formula & symmetry & case & method & remark & result & measured \\
\hline
Lu$_4$CS$_2$ & Cmmm, No. 65 & - & optB88-vdW & - & atomic volume 20.6 Å^3/atom & - \\
K$_3$RbFr$_2$H$_6$ & Cm, No. 8 & - & r2SCAN & - & atomic volume 27.1 Å^3/atom & - \\
KLaS$_2$ (potassium lanthanum sulfide) & R-3m, No. 166 & under uniaxial strain of +3% in the [1-100] direction, other dimensions fixed & HSE06 & - & frequency of the lowest Γ-point optical mode (negative values denote imaginary frequencies) 81.93 cm-1 & - \\
Al$_3$Pt$_2$W$_2$Ti & P4mm, No. 99 & - & r²SCAN-L & - & density of electronic states g(E) within roughly 0.2 eV on either side of the Fermi level 0.464 states/eV per atom & - \\
YInO$_3$ (yttrium indium oxide) & Pna2$_1$, No. 33 & in the BiInO$_3$ lattice & HSE06 & - & computed E$_{gap}$ 3.61 eV & unstrained YInO3 (P63cm): band gap = 3.8 eV (powder, diffuse reflectance edge) \\
Cu$_2$LiGe & Fm-3m, No. 225 & - & r²SCAN-L & - & atomic volume 12.6 Å^3/atom & volume = 12.78 Å³/atom (diffraction) \\
AlAgSr$_2$ & Fm-3m, No. 225 & - & HSE06 & - & density of electronic states g(E) within roughly 0.2 eV on either side of the Fermi level 0.673 states/eV per atom; ⟨v$_F$⟩ 5.392 10⁵ m/s & - \\
CdSr$_4$O$_5$ & I4/mmm, No. 139 & - & PBEsol+D3(BJ) & - & atomic volume 15.6 Å^3/atom & - \\
L12 MnPt3 & Pm-3m & - & OFR2 & - & atomic volume 14.7 Å^3/atom & volume = 14.83 Å³/atom (diffraction) \\
GaAl2As3 & C222 & - & vdW-DF3-opt2 & - & electron effective mass m* 0.08 m0 & - \\
NbTa$_2$AsP$_2$ & Amm2, No. 38 & under uniaxial strain of -1% in the [001] direction & MACE-MPA-0 (machine-learned potential) & - & frequency of the lowest Γ-point optical mode (negative values denote imaginary frequencies) 90.38 cm-1 & - \\
SrBaS$_2$O$_8$ & R-3, No. 148 & P = 15 GPa & vdW-DF-cx & without LO-TO splitting & ω$_{max}$(Γ) 1125 cm-1 & - \\
Ru$_2$MnSb & R-3m, No. 166 & - & CHGNet 0.3.0 (machine-learned potential) & - & highest zone-center phonon frequency of the computed cell 105.0 cm-1 & - \\
ZnPdLa$_2$As$_2$O$_2$ & P-4m2, No. 115 & under uniaxial strain of -0.8% in the [100] direction & PBEsol+DMFT & - & largest paramagnetic-state d-shell local moment at long times 0.053 μB; largest instantaneous d-shell moment m$_{inst}$ 0.766 μB; quasiparticle mass renormalization 1.023 & - \\
GaCuNi$_2$ & I-4m2, No. 119 & - & PBEsol & - & frequency of the lowest Γ-point optical mode (negative values denote imaginary frequencies) 182.9 cm-1; basal-plane ρ$_e$-ph at 300 K 8.106 μΩ cm; phonon-limited resistivity along the c axis at 300 K 4.972 μΩ cm; total EPC strength λ 0.170; average distance an electron travels between collisions at 300 K 13.11 nm & - \\
AuAgZn$_8$ & P2/m, No. 10 & - & SevenNet-l3i5 (machine-learned potential) & - & enthalpy of formation -0.06 eV/atom & - \\
Pt$_8$Co & I4/mmm, No. 139 & - & PET-OMat-S (machine-learned potential) & without LO-TO splitting & ω$_{max}$(Γ) 171 cm-1 & - \\
B5P2AsBi2 & C2 & at 5 GPa & PBEsol & - & atomic volume 14.3 Å^3/atom & - \\
InZnTi$_4$N$_2$ & P-6m2, No. 187 & - & r²SCAN+rVV10+SOC & - & atomic volume 13.5 Å^3/atom & - \\
ScYNaKTe$_4$ & P2/m, No. 10 & - & PBEsol+D3(BJ)-ATM & - & B$_0$ 37 GPa & - \\
PbSi3C3Sn & Pm & -2% biaxial strain in the (001) plane & HSE06 & - & atomic volume 15.3 Å^3/atom & - \\
V$_2$Ba$_2$Se$_2$OF$_2$ & I4/mmm, No. 139 & - & PBEsol+SOC & not the ground state; doubtful & density of electronic states g(E) within roughly 0.2 eV on either side of the Fermi level 0.589 states/eV per atom & - \\
La4RuIrAg2 & Pm & - & HISS & - & atomic volume 27.2 Å^3/atom & - \\
BiRbSTe & R3m, No. 160 & in the CsBiSTe lattice & HSE06 & - & computed min. direct gap 2.003 eV & - \\
InGd$_2$CaS & P4/mmm, No. 123 & - & PBEsol & not the ground state & net spin moment 2.85 μB/atom & - \\
Cs2PbBrI3 & Immm & - & r²SCAN+SOC & - & enthalpy of formation -1.52 eV/atom & - \\
Ba2ScTaO6 & P4/mmm & - & r2SCAN & - & atomic volume 14.1 Å^3/atom & - \\
Ga$_2$Sc$_6$N & Fm-3m, No. 225 & ε$_{biax}$ = +1% in the (001) plane, all other strains zero & PBEsol & - & computed E$_{gap}$ 0.00 eV & - \\
SrPb5Te6 & C2/m & at 1.5 GPa & HSE06 & - & atomic volume 34.0 Å^3/atom & - \\
LiNaGeF$_6$ & P312, No. 149 & - & r²SCAN+D3(BJ)-ATM & - & electron effective mass m* 0.70 m0 & - \\
AgY & Pm-3m, No. 221 & - & PET-OMAD-S (machine-learned potential) & - & B$_0$ 68 GPa & bulk modulus = 70.1 GPa (single crystal, from measured single-crystal elastic constants) \\
Ca2ZnTe3 & P-3m1 & - & DD-r²SCANH & - & computed min. direct gap 2.346 eV & - \\